Calculated properties

According to HSE06, WHfO4 (space group Cmmm) has a theoretical band gap Eg of 0.00 eV.
According to AM05, Al2 O6 Sr1 Ti1 (space group P4/mmm) (in the BaAl2TiO6 lattice) has a theoretical band gap Eg of 0.35 eV.
As measured, unstrained SnS2 (P-3m1) has a band gap of 2.28 eV (single crystal, XPS and inverse photoemission). According to PBE0@PBE, SnS2 (space group I-42d) (+2.4% shear strain between [001] and [110]) has a theoretical band gap Eg of 3.22 eV.
At the GW (G0W0 from PBE) level, Al1 Ga1 Mg1 Se4 (space group I-4) (pressure: 4 GPa) shows a theoretical band gap Eg of 3.67 eV.